Relaxed structures from a DFT study of interstitial Ni in HfSiO4 (I41/amd)

They can include metastable forms and reference structures, such as a clean host or a free molecule. Learned potentials proposed many of the starting structures, and made any amorphous part.

A periodic cell (Hf42NiO168Si42, charge -4), relaxed in r2SCAN:
253
Lattice="-13.1625 0 5.9708 -6.5812 -13.1625 0 3.2906 3.2906 14.927" pbc="T T T"
O -4.519 -8.225 0.326
Si -3.289 -4.965 0.752
O -6.767 -12.763 0.979
O -6.559 -10.32 1.18
O -9.847 -12.743 1.805
O -3.29 -6.172 1.837
O -3.284 -3.731 1.813
Si -6.574 -4.949 2.232
Hf -3.245 -1.648 2.221
Si -6.312 -11.513 2.366
O -5.337 -1.659 2.63
O -1.189 -1.628 2.648
O -7.802 -8.213 2.662
O -5.38 -8.19 2.688
O -7.73 -11.551 3.331
O -11.906 -11.52 3.295
O -7.79 -4.944 3.311
O -5.357 -4.92 3.31
O -5.453 -10.768 3.636
Hf -9.799 -11.521 3.725
Hf -3.285 -4.952 3.721
Hf -9.86 -4.933 3.733
Si -6.554 -1.652 3.707
Si -6.604 -8.203 3.766
O -9.764 -2.883 4.08
O -3.261 -2.867 4.128
O -3.268 -0.433 4.137
O -9.853 -9.433 4.153
O -9.875 -7.011 4.158
O -3.289 -6.973 4.19
O -13.171 -9.457 4.818
O -13.167 -7.022 4.812
O -6.568 -6.948 4.81
O -6.557 -2.865 4.787
O -6.547 -0.44 4.777
O 0.053 -0.388 4.832
O -6.82 -9.299 4.953
Hf -6.573 -11.411 5.238
Si -9.894 -8.223 5.242
Hf -13.163 -4.952 5.238
Hf -6.574 -4.913 5.229
Si -9.887 -1.692 5.207
Si -3.258 -1.654 5.208
Hf -13.206 -11.543 5.252
O -17.642 -11.395 5.53
O -15.282 -11.621 5.58
O -11.092 -11.484 5.603
O -11.079 -4.944 5.634
O -8.651 -4.922 5.646
O -4.499 -4.917 5.642
O -2.059 -4.912 5.645
O -8.67 -11.497 5.655
O -11.141 -2.034 6.136
O -11.126 -8.251 6.303
O -15.241 -8.21 6.303
O -4.524 -8.228 6.315
O -8.633 -1.654 6.26
O -4.47 -1.677 6.29
O -2.044 -1.642 6.29
O -8.714 -8.166 6.364
Hf -13.126 -1.636 6.647
Si -9.913 -11.506 6.706
Hf -13.199 -8.303 6.745
Hf -6.617 -8.193 6.744
Si -9.872 -4.901 6.73
Si -3.28 -4.93 6.715
Hf -6.543 -1.614 6.696
Si -16.472 -11.813 6.833
O -13.352 -10.372 7.133
O -13.163 -6.185 7.14
O -6.587 -6.133 7.146
O -13.202 -3.753 7.103
O -6.55 -3.713 7.122
O -6.41 0.394 7.074
O -6.602 -10.28 7.171
O -0.029 0.427 7.169
O -16.445 -10.298 7.739
O -9.93 -10.298 7.804
O -9.893 -6.136 7.801
O -3.289 -6.149 7.792
O -9.831 -3.709 7.829
O -3.27 -3.72 7.803
O -3.312 0.429 7.778
Ni -11.4 0.201 7.859
O -8.631 0.732 7.97
Si -13.557 -11.643 8.219
Si -6.633 -11.514 8.23
Hf -16.466 -8.329 8.22
Hf -9.902 -8.208 8.222
Hf -3.296 -8.241 8.212
Si -13.167 -4.947 8.198
Si -6.571 -4.911 8.216
Hf -3.259 -1.64 8.197
Hf -9.724 -1.498 8.151
O -14.384 -8.221 8.65
O -11.964 -8.247 8.626
O -7.814 -8.213 8.648
O -5.375 -8.213 8.639
O -11.9 -1.664 8.576
O -7.673 -1.686 8.595
O -1.202 -1.652 8.622
O -5.278 -1.667 8.653
O -12.103 -11.62 9.246
O -14.375 -4.925 9.289
O -11.95 -4.918 9.281
O -7.78 -4.927 9.302
O -5.351 -4.923 9.29
O 1.173 1.645 9.303
O -1.277 1.654 9.298
Hf -16.548 -11.515 9.596
O -14.38 -11.101 9.573
Hf -10.023 -11.523 9.664
Si -13.165 -8.209 9.725
Si -6.588 -8.221 9.717
Hf -9.871 -4.888 9.689
Hf -3.279 -4.939 9.703
Si 0.011 -1.654 9.699
Si -13.114 -1.568 9.675
Si -6.51 -1.647 9.711
O -16.438 -9.4 10.125
O -9.909 -9.44 10.123
O -9.878 -7.001 10.119
O -3.301 -7.012 10.101
O -3.254 -2.867 10.127
O -9.734 -0.42 10.143
O -3.278 -0.427 10.112
O -9.844 -2.881 10.175
O -6.593 -9.441 10.786
O -13.168 -6.961 10.774
O -6.58 -7.002 10.79
O -6.542 -2.865 10.794
O -13.12 -2.813 10.755
O -6.586 -0.438 10.797
O 0.003 -0.438 10.776
O -13.061 -9.352 10.874
Hf -13.204 -11.464 11.192
Si -16.46 -8.212 11.208
Si -9.873 -8.218 11.2
Si -3.294 -8.23 11.188
Hf -13.156 -4.895 11.18
Hf -6.577 -4.931 11.204
Si -9.826 -1.635 11.199
Si -3.274 -1.642 11.193
Hf -0.038 1.643 11.178
O -2.072 -4.952 11.608
O -11.088 -4.937 11.614
O -8.645 -4.945 11.62
O -4.501 -4.94 11.607
O -4.516 1.648 11.585
O -2.086 1.642 11.614
O 2.057 1.636 11.573
O -17.678 -11.595 11.671
O -15.179 -11.556 11.784
O -15.244 -8.221 12.299
O -11.068 -8.186 12.304
O -8.648 -8.231 12.273
O -4.516 -8.228 12.252
O -8.633 -1.658 12.314
O -11.053 -1.619 12.282
O -4.492 -1.646 12.269
O -2.061 -1.64 12.275
Hf -13.152 -8.209 12.707
Hf -6.562 -8.228 12.7
Si -9.869 -4.939 12.687
Si -3.288 -4.943 12.693
Hf 0.009 -1.655 12.689
Hf -13.127 -1.607 12.661
Hf -6.57 -1.627 12.69
Si -9.88 1.616 12.721
Si -3.306 1.641 12.675
O -13.128 -10.28 13.14
O -6.581 -10.31 13.094
O -13.157 -6.132 13.103
O -6.587 -6.143 13.1
O -13.148 -3.698 13.092
O -6.572 -3.718 13.109
O -6.537 0.409 13.143
O -0.01 0.417 13.086
O -16.501 -10.311 13.794
O -9.89 -10.304 13.758
O -9.862 -6.152 13.773
O -3.309 -6.15 13.772
O -9.869 -3.728 13.771
O -3.285 -3.715 13.753
O -9.898 0.415 13.832
O -3.307 0.425 13.76
Hf -9.867 -8.231 14.188
Hf -3.235 -8.246 14.206
Si -13.154 -4.914 14.175
Si -6.574 -4.935 14.188
Hf -9.86 -1.65 14.187
Hf -3.284 -1.662 14.183
Si -6.576 1.645 14.187
Si 0 1.631 14.168
O -5.385 -8.19 14.548
O -14.38 -8.222 14.607
O -11.943 -8.211 14.606
O -7.8 -8.227 14.606
O -11.932 -1.66 14.597
O -7.791 -1.665 14.607
O -5.354 -1.671 14.596
O -1.216 -1.652 14.597
O -1.22 1.64 15.239
O 1.209 1.607 15.245
O -14.37 -4.924 15.255
O -11.937 -4.922 15.255
O -7.793 -4.941 15.265
O -5.363 -4.937 15.268
O -7.803 1.643 15.252
O -5.361 1.641 15.272
Si -13.161 -8.228 15.69
Si -6.555 -8.226 15.667
Hf -3.28 -5.005 15.698
Hf -9.866 -4.948 15.677
Si -6.57 -1.663 15.673
Hf -9.891 1.633 15.669
Hf -3.287 1.644 15.666
O -16.461 -9.449 16.081
O -9.861 -9.444 16.078
O -9.863 -7.014 16.085
O -9.853 -2.881 16.092
O -3.286 -2.872 16.08
O -9.88 -0.455 16.098
O -3.288 -0.437 16.08
O -13.156 -9.457 16.742
O -13.154 -6.996 16.742
O -6.573 -0.442 16.735
O -6.552 -7.011 16.752
O -13.157 -2.87 16.752
O -6.573 -2.875 16.758
Si -9.846 -8.233 17.174
Hf -13.154 -4.952 17.177
Hf -6.569 -4.948 17.18
Si -9.866 -1.668 17.174
Hf -6.575 1.643 17.163
O -8.663 1.568 17.54
O -8.648 -4.951 17.591
O -11.075 -4.938 17.574
O -4.478 1.649 17.556
O -15.23 -8.221 18.2
O -11.071 -8.231 18.234
O -11.091 -1.69 18.237
O -8.646 -1.661 18.246
Si -9.882 1.6 18.615
Hf -13.169 -8.235 18.727
Si -9.868 -4.95 18.67
O -13.121 -6.124 19.045
O -6.636 2.812 19.043
O -13.176 -3.717 19.078
O -9.822 2.833 19.649
O -9.959 0.379 19.677
Si -13.167 -4.944 20.158
O -11.956 -1.677 20.556

A periodic cell (Hf42NiO168Si42, charge -3, atomic moments summing to 0.6 μB), relaxed in r2SCAN:
253
Lattice="-13.1625 0 5.9708 -6.5812 -13.1625 0 3.2906 3.2906 14.927" pbc="T T T"
O -4.516 -8.219 0.326
Si -3.289 -4.961 0.75
O -6.735 -12.744 1.042
O -6.56 -10.314 1.156
O -9.854 -12.748 1.803
O -3.29 -6.168 1.836
O -3.286 -3.731 1.814
Si -6.575 -4.946 2.235
Hf -3.27 -1.652 2.222
Si -6.385 -11.52 2.297
O -5.348 -1.664 2.632
O -1.201 -1.649 2.641
O -7.801 -8.216 2.658
O -5.378 -8.211 2.679
O -7.74 -11.567 3.304
O -11.909 -11.525 3.293
O -7.792 -4.942 3.314
O -5.358 -4.925 3.313
O -5.43 -10.964 3.569
Hf -9.816 -11.523 3.721
Hf -3.286 -4.954 3.721
Hf -9.861 -4.939 3.733
Si -6.565 -1.658 3.71
Si -6.599 -8.204 3.755
O -9.85 -9.438 4.144
O -9.799 -2.885 4.105
O -3.266 -2.871 4.127
O -3.273 -0.439 4.132
O -9.876 -7.013 4.157
O -3.289 -6.986 4.181
O -13.165 -9.46 4.817
O -13.163 -7.027 4.812
O -6.574 -6.963 4.81
O -6.564 -2.869 4.792
O -6.557 -0.445 4.779
O 0.049 -0.403 4.805
O -6.737 -9.337 4.915
Hf -13.196 -11.545 5.246
Hf -6.569 -11.445 5.233
Si -9.888 -8.231 5.236
Hf -13.162 -4.967 5.234
Hf -6.574 -4.921 5.231
Si -9.881 -1.683 5.212
Si -3.26 -1.657 5.207
O -17.641 -11.404 5.536
O -15.283 -11.607 5.583
O -11.085 -11.49 5.598
O -8.666 -11.504 5.64
O -11.082 -4.935 5.639
O -8.652 -4.929 5.644
O -4.498 -4.925 5.639
O -2.06 -4.92 5.641
O -11.142 -1.896 6.185
O -11.115 -8.253 6.303
O -15.238 -8.209 6.305
O -8.696 -8.19 6.345
O -4.517 -8.225 6.318
O -4.47 -1.681 6.289
O -8.641 -1.648 6.277
O -2.043 -1.645 6.285
Si -9.903 -11.512 6.7
Hf -13.193 -8.304 6.743
Hf -6.606 -8.208 6.737
Si -9.87 -4.911 6.729
Si -3.28 -4.934 6.715
Hf -13.169 -1.673 6.66
Hf -6.536 -1.622 6.695
Si -16.457 -11.747 6.84
O -13.334 -10.374 7.127
O -13.161 -6.186 7.138
O -6.584 -6.143 7.142
O -13.194 -3.756 7.11
O -6.552 -3.72 7.121
O -6.401 0.389 7.071
O -6.606 -10.288 7.162
O -0.028 0.42 7.158
O -16.44 -10.282 7.749
O -9.921 -10.304 7.798
O -3.286 -6.152 7.792
O -9.886 -6.142 7.799
O -9.842 -3.712 7.822
O -3.269 -3.723 7.799
Ni -11.371 0.166 7.798
O -3.303 0.424 7.773
O -8.622 0.745 7.961
Si -13.527 -11.641 8.212
Hf -16.461 -8.304 8.224
Hf -9.893 -8.219 8.216
Hf -3.294 -8.241 8.21
Si -13.165 -4.957 8.202
Si -6.57 -4.921 8.213
Hf -3.257 -1.643 8.197
Hf -9.713 -1.545 8.194
Si -0.048 1.642 8.223
O -11.958 -8.247 8.623
O -7.812 -8.219 8.641
O -5.372 -8.219 8.633
O -11.921 -1.659 8.584
O -7.674 -1.695 8.601
O -5.28 -1.67 8.647
O -1.199 -1.655 8.619
O -14.38 -8.226 8.654
O -12.09 -11.624 9.244
O -14.375 -4.933 9.29
O -11.946 -4.924 9.282
O -7.781 -4.929 9.298
O -5.351 -4.929 9.288
O -1.271 1.646 9.294
O 1.176 1.64 9.298
Hf -16.474 -11.521 9.609
O -14.355 -11.095 9.564
Hf -10.013 -11.527 9.662
Si -13.157 -8.216 9.725
Si -6.587 -8.224 9.711
Hf -9.867 -4.905 9.691
Hf -3.279 -4.938 9.7
Si -6.502 -1.651 9.714
Si 0.013 -1.656 9.699
Si -13.137 -1.609 9.681
O -16.459 -9.416 10.127
O -9.906 -9.443 10.119
O -9.877 -7.005 10.117
O -3.298 -7.012 10.103
O -3.255 -2.868 10.123
O -9.741 -0.427 10.136
O -3.277 -0.429 10.109
O -9.84 -2.872 10.152
O -6.588 -9.443 10.783
O -13.163 -6.968 10.774
O -6.578 -7.005 10.785
O -6.537 -2.868 10.795
O -13.133 -2.835 10.763
O -6.585 -0.439 10.794
O 0.005 -0.44 10.776
O -13.05 -9.358 10.876
Hf -13.191 -11.468 11.196
Si -16.458 -8.221 11.207
Si -9.871 -8.222 11.197
Si -3.295 -8.23 11.185
Hf -13.155 -4.913 11.187
Hf -6.575 -4.935 11.202
Si -9.828 -1.64 11.202
Si -3.274 -1.643 11.19
Hf -0.04 1.641 11.177
O -11.083 -4.932 11.61
O -8.645 -4.941 11.615
O -4.5 -4.937 11.603
O -2.07 -4.946 11.606
O -4.514 1.647 11.586
O -2.085 1.641 11.611
O 2.055 1.637 11.586
O -17.684 -11.583 11.675
O -15.198 -11.562 11.744
O -15.239 -8.227 12.292
O -11.066 -8.189 12.303
O -8.646 -8.233 12.269
O -4.514 -8.226 12.254
O -8.635 -1.663 12.311
O -11.058 -1.626 12.275
O -4.491 -1.645 12.269
O -2.062 -1.642 12.274
Hf -13.149 -8.213 12.707
Hf -6.567 -8.229 12.696
Si -9.866 -4.938 12.686
Si -3.287 -4.936 12.687
Hf 0.007 -1.657 12.687
Hf -13.131 -1.618 12.669
Hf -6.568 -1.632 12.692
Si -9.881 1.616 12.718
Si -3.303 1.641 12.674
O -13.139 -10.286 13.139
O -6.588 -10.31 13.094
O -13.155 -6.135 13.102
O -6.582 -6.147 13.099
O -13.148 -3.703 13.095
O -6.572 -3.719 13.108
O -6.549 0.409 13.139
O -0.013 0.416 13.088
O -16.486 -10.314 13.793
O -9.89 -10.304 13.758
O -9.86 -6.152 13.77
O -3.306 -6.147 13.763
O -9.868 -3.726 13.77
O -3.285 -3.715 13.757
O -9.892 0.414 13.827
O -3.307 0.425 13.759
Hf -9.865 -8.23 14.184
Hf -3.238 -8.229 14.18
Si -13.152 -4.919 14.178
Si -6.573 -4.936 14.185
Hf -9.858 -1.651 14.191
Hf -3.284 -1.657 14.181
Si -6.583 1.641 14.19
Si -0.013 1.631 14.165
O -14.379 -8.223 14.607
O -11.941 -8.215 14.606
O -7.795 -8.228 14.6
O -5.376 -8.206 14.554
O -11.93 -1.659 14.595
O -7.789 -1.662 14.609
O -5.353 -1.667 14.598
O -1.215 -1.653 14.595
O -1.228 1.637 15.242
O 1.198 1.61 15.244
O -14.37 -4.929 15.255
O -11.935 -4.928 15.256
O -7.791 -4.942 15.263
O -5.36 -4.938 15.264
O -7.806 1.639 15.262
O -5.366 1.64 15.271
Si -13.16 -8.229 15.689
Si -6.557 -8.231 15.664
Hf -3.279 -4.98 15.687
Hf -9.864 -4.949 15.675
Si -6.569 -1.66 15.677
Hf -9.893 1.632 15.674
Hf -3.295 1.641 15.664
O -16.464 -9.45 16.08
O -9.863 -9.448 16.078
O -9.861 -7.017 16.083
O -9.855 -2.88 16.092
O -3.285 -2.87 16.084
O -9.876 -0.451 16.103
O -3.288 -0.438 16.08
O -13.159 -9.458 16.744
O -13.156 -7 16.745
O -6.553 -7.016 16.748
O -6.575 -0.441 16.745
O -13.154 -2.871 16.751
O -6.571 -2.875 16.759
Si -9.849 -8.235 17.171
Hf -13.152 -4.951 17.175
Hf -6.571 -4.949 17.174
Si -9.865 -1.668 17.175
Hf -6.582 1.644 17.166
O -8.646 -4.954 17.587
O -11.073 -4.942 17.574
O -8.668 1.594 17.56
O -4.49 1.639 17.56
O -15.235 -8.23 18.208
O -11.071 -8.233 18.235
O -11.088 -1.684 18.243
O -8.648 -1.664 18.251
Si -9.889 1.613 18.633
Hf -13.163 -8.23 18.72
Si -9.865 -4.954 18.667
O -13.126 -6.124 19.047
O -6.619 2.818 19.049
O -13.17 -3.716 19.076
O -9.942 0.386 19.697
O -9.856 2.835 19.69
Si -13.163 -4.94 20.158
O -11.952 -1.671 20.558

A periodic cell (Hf42NiO168Si42, charge -1, atomic moments summing to 0.8 μB), relaxed in r2SCAN with forces of up to 0.10 eV/Å left:
253
Lattice="-13.1625 0 5.9708 -6.5812 -13.1625 0 3.2906 3.2906 14.927" pbc="T T T"
O -4.498 -8.227 0.332
Si -3.293 -4.963 0.744
O -6.394 -12.727 1.05
O -6.571 -10.291 1.144
O -10.214 -12.834 1.75
O -3.284 -6.175 1.827
O -3.304 -3.76 1.837
Ni -1.689 0.222 1.903
Si -6.585 -4.936 2.24
Si -6.755 -11.471 2.299
Hf -3.385 -1.717 2.258
O -1.239 -1.673 2.647
O -7.782 -8.209 2.688
O -5.353 -8.208 2.656
O -5.419 -1.701 2.653
O -5.414 -11.542 3.31
O -7.801 -4.918 3.319
O -5.366 -4.925 3.32
O -11.934 -11.488 3.354
O -7.713 -10.917 3.586
Hf -9.782 -11.507 3.717
Hf -3.293 -4.951 3.738
Hf -9.87 -4.939 3.73
Si -6.621 -1.647 3.74
Si -6.552 -8.195 3.758
O -9.869 -2.864 4.137
O -3.329 -0.443 4.145
O -9.912 -9.422 4.157
O -9.867 -6.995 4.16
O -3.28 -7.01 4.153
O -3.322 -2.877 4.163
O -13.159 -9.429 4.822
O -13.157 -7.005 4.814
O -6.582 -6.952 4.811
O -6.607 -2.854 4.824
O -6.589 -0.428 4.811
O -0.035 -0.393 4.81
O -6.404 -9.326 4.923
Hf -13.131 -11.508 5.216
Hf -6.575 -11.43 5.246
Si -9.867 -8.216 5.236
Hf -13.16 -4.941 5.226
Hf -6.583 -4.919 5.237
Si -9.859 -1.65 5.215
Si -3.308 -1.645 5.231
O -17.629 -11.487 5.598
O -15.213 -11.514 5.641
O -11.088 -4.934 5.641
O -8.655 -4.923 5.645
O -4.504 -4.935 5.646
O -2.07 -4.929 5.639
O -8.654 -11.564 5.687
O -11.096 -11.525 5.666
O -15.23 -8.23 6.307
O -11.078 -8.208 6.323
O -8.643 -8.225 6.31
O -4.464 -8.177 6.345
O -11.073 -1.676 6.293
O -8.651 -1.642 6.303
O -4.517 -1.65 6.319
O -2.088 -1.645 6.307
Si -16.443 -11.514 6.707
Si -9.883 -11.529 6.735
Hf -13.154 -8.227 6.724
Hf -6.552 -8.195 6.736
Si -9.871 -4.931 6.722
Si -3.285 -4.929 6.721
Hf -13.128 -1.65 6.669
Hf -6.584 -1.632 6.728
O -13.162 -10.293 7.14
O -13.164 -6.153 7.137
O -6.575 -6.13 7.143
O -13.15 -3.724 7.12
O -6.578 -3.702 7.144
O -6.584 0.431 7.141
O -6.583 -10.281 7.161
O 0.004 0.43 7.156
O -16.46 -10.304 7.796
O -9.874 -10.303 7.811
O -9.867 -6.146 7.804
O -3.27 -6.141 7.804
O -9.872 -3.715 7.802
O -3.288 -3.713 7.8
O -9.875 0.426 7.78
O -3.315 0.427 7.828
Si -13.18 -11.511 8.216
Si -6.589 -11.513 8.221
Hf -16.45 -8.238 8.214
Hf -9.86 -8.228 8.217
Hf -3.269 -8.218 8.212
Si -13.16 -4.93 8.21
Si -6.575 -4.917 8.222
Hf -9.879 -1.638 8.208
Hf -3.297 -1.64 8.22
O -14.374 -8.222 8.63
O -11.938 -8.218 8.631
O -7.788 -8.214 8.634
O -5.351 -8.213 8.638
O -11.957 -1.636 8.613
O -7.805 -1.641 8.629
O -5.37 -1.642 8.636
O -1.221 -1.646 8.623
O -14.401 -11.511 9.288
O -11.962 -11.51 9.298
O -14.378 -4.923 9.289
O -11.945 -4.925 9.292
O -7.794 -4.922 9.296
O -5.357 -4.924 9.296
O -1.224 1.647 9.302
O 1.211 1.653 9.295
Hf -16.517 -11.517 9.687
Hf -9.883 -11.513 9.712
Si -13.155 -8.216 9.707
Si -6.572 -8.222 9.713
Hf -9.866 -4.932 9.706
Hf -3.281 -4.934 9.703
Si -13.167 -1.607 9.701
Si -6.589 -1.641 9.71
Si -0.002 -1.644 9.698
O -16.457 -9.44 10.125
O -9.864 -9.437 10.122
O -9.863 -7.003 10.122
O -3.26 -7.007 10.108
O -9.879 -2.856 10.116
O -3.289 -2.858 10.117
O -9.883 -0.426 10.109
O -3.295 -0.426 10.129
O -13.155 -9.432 10.785
O -6.579 -9.443 10.784
O -13.154 -6.996 10.783
O -6.577 -7.001 10.784
O -6.587 -2.857 10.789
O -13.165 -2.835 10.775
O -6.588 -0.424 10.786
O -0.004 -0.429 10.775
Hf -13.178 -11.509 11.188
Si -16.437 -8.225 11.207
Si -9.861 -8.221 11.202
Si -3.268 -8.227 11.185
Hf -13.158 -4.918 11.195
Hf -6.574 -4.934 11.205
Si -9.879 -1.638 11.194
Si -3.294 -1.645 11.202
Hf -0.009 1.649 11.196
O -17.661 -11.506 11.604
O -15.234 -11.519 11.608
O -11.085 -4.929 11.61
O -8.654 -4.925 11.609
O -4.494 -4.929 11.607
O -2.064 -4.924 11.604
O -2.084 1.644 11.613
O 2.067 1.63 11.593
O -4.516 1.656 11.61
O -4.492 -8.23 12.239
O -15.21 -8.228 12.274
O -11.076 -8.221 12.278
O -8.646 -8.222 12.282
O -4.512 -1.651 12.277
O -11.097 -1.634 12.271
O -8.663 -1.639 12.273
O -2.076 -1.649 12.278
Si -16.448 -11.512 12.683
Hf -13.136 -8.218 12.693
Hf -6.563 -8.215 12.701
Si -9.868 -4.932 12.691
Si -3.278 -4.928 12.688
Hf -13.174 -1.617 12.681
Hf -6.585 -1.641 12.689
Hf -0.002 -1.649 12.68
Si -3.302 1.646 12.691
O -13.161 -10.295 13.1
O -6.594 -10.316 13.107
O -13.151 -6.139 13.1
O -6.581 -6.124 13.083
O -13.159 -3.706 13.095
O -6.572 -3.709 13.111
O -6.587 0.431 13.099
O -0.004 0.414 13.082
O -16.451 -10.296 13.763
O -9.865 -10.302 13.775
O -9.861 -6.147 13.77
O -3.265 -6.145 13.759
O -9.871 -3.713 13.766
O -3.288 -3.714 13.769
O -9.877 0.434 13.766
O -3.318 0.423 13.761
Hf -9.81 -8.223 14.195
Hf -3.255 -8.217 14.17
Si -13.152 -4.922 14.178
Si -6.573 -4.931 14.188
Hf -3.297 -1.65 14.188
Hf -9.878 -1.642 14.178
Si -6.587 1.649 14.174
Si -0.017 1.618 14.175
O -5.354 -8.158 14.484
O -14.352 -8.218 14.589
O -11.915 -8.224 14.595
O -7.739 -8.199 14.587
O -1.217 -1.659 14.593
O -11.947 -1.648 14.592
O -7.803 -1.646 14.593
O -5.372 -1.648 14.594
O -1.246 1.546 15.239
O 1.207 1.602 15.245
O -14.368 -4.924 15.258
O -11.935 -4.926 15.258
O -7.792 -4.925 15.262
O -5.359 -4.943 15.271
O -7.803 1.648 15.251
O -5.372 1.646 15.255
Si -6.481 -8.25 15.693
Si -13.134 -8.223 15.669
Hf -3.284 -4.96 15.684
Hf -9.857 -4.938 15.676
Si -6.587 -1.651 15.675
Hf -9.881 1.649 15.662
Hf -3.306 1.641 15.669
O -16.427 -9.442 16.074
O -9.847 -9.446 16.096
O -9.843 -7.012 16.089
O -9.873 -2.86 16.083
O -3.29 -2.863 16.091
O -9.873 -0.429 16.082
O -3.307 -0.434 16.08
O -13.15 -9.442 16.746
O -13.142 -7.005 16.747
O -6.591 -0.429 16.747
O -6.612 -7.01 16.761
O -13.161 -2.86 16.751
O -6.581 -2.864 16.758
Si -9.832 -8.225 17.178
Hf -6.568 -4.955 17.186
Hf -13.152 -4.936 17.163
Si -9.872 -1.645 17.164
Hf -6.594 1.647 17.156
O -11.079 -4.933 17.579
O -8.652 -4.919 17.578
O -8.661 1.637 17.563
O -4.538 1.651 17.581
O -15.212 -8.226 18.232
O -11.072 -8.226 18.237
O -11.088 -1.646 18.244
O -8.656 -1.645 18.244
Si -9.879 1.637 18.637
Hf -13.138 -8.222 18.656
Si -9.863 -4.931 18.661
O -13.144 -6.145 19.062
O -13.154 -3.72 19.073
O -6.583 2.861 19.069
O -9.862 0.422 19.722
O -9.881 2.854 19.702
Si -13.154 -4.938 20.152
O -11.946 -1.651 20.566
